Computed values

crystal  symmetry  theory  result  lab value
SrFe₂O₄  No. 166  r2SCAN+U  mean atomic volume 13.3 Å³/atom  SrFe2O4 (P21/c): volume = 14.32 Å³/atom (diffraction)
sodium orthothiosilicate  No. 215  r2SCAN+rVV10  calculated energy gap 1.91 eV  -
Mg₂VO₄  No. 141  r2SCAN+U  density 3.76 g/cc; formation energy with respect to competing phases 43 meV/atom  Mg2VO4 (spinel, Fd-3m): density = 3.66 g/cm³ (X-ray density)
Gd₂MgAu₂  No. 127  r²SCAN  largest atom-resolved magnetic moment 7.16 μB; saturation magnetization 1.47 T; unsigned degree of spin polarisation at E_F 1 %; energy of the lowest non-ferromagnetic order relative to the ferromagnetic state 4 meV per magnetic atom  -
LiSiON  No. 160  HSE  magnetization M 0.00 μB/atom  -
NaFeRhO₄  No. 7  r2SCAN+U  calculated E_g^dir 0.50 eV  -
CsCuZrS₃  No. 63  r²SCAN  mean atomic volume 24.1 Å³/atom  -
CoBe₅  No. 164  r²SCAN  bulk elastic modulus 145 GPa  -
YbCrSb  P4/nmm  r2SCAN+rVV10  calculated energy gap 0.00 eV  -
Li2NiMoO4  P2/c  r2SCAN+U  mean atomic volume 9.4 Å³/atom  -
Li2SrSiS4  I-42m  r2SCAN+rVV10  enthalpy of formation -1.59 eV atom⁻¹  -
Tl₂MgO₄  No. 227  HSE  enthalpy of formation -1.14 eV atom⁻¹  -
zinc germanium arsenide  No. 115  HSE  calculated E_g^dir 0.14 eV  ZnGeAs2 (chalcopyrite, I-42d): band gap = 1.15 eV (at Γ)
Ba₄Fe₃HfO₁₂  No. 160  r²SCAN  enthalpy of formation -2.59 eV atom⁻¹  -
Ti₂Br  No. 166  HSE06+D3  magnetization M 0.35 μB/atom  -
A-type europia  No. 164  GGA-PBEsol  Hubbard-I f-to-conduction-band excitation energy 7.6 eV  -
Sb₂Te₂S  No. 166  r2SCAN+rVV10  enthalpy of formation -0.19 eV atom⁻¹  -
K2ThF6  I4/mmm  PBE0  calculated energy gap 8.25 eV  -
Ca5Mg4In  P4/m  r²SCAN  density 2.24 g/cc; formation energy with respect to competing phases 41 meV/atom; cohesive energy 2.16 eV atom⁻¹; density of states at the Fermi level 0.72 per eV per atom  -
Cs₂MnS₄  No. 45  r²SCAN  mean atomic volume 31.1 Å³/atom  -
PrAgBi₂  No. 129  r²SCAN  density 9.93 g/cc; formation energy with respect to competing phases -10 meV/atom; density of states at the Fermi level 0.33 per eV per atom  -
Mn₇InO₁₂  No. 204  r²SCAN  magnetization M 1.36 μB/atom  -
YNi₄In  No. 216  GGA-PBE  bulk elastic modulus 133 GPa  -
CaAgBi  No. 186  HSE06+D3  magnetization M 0.00 μB/atom  -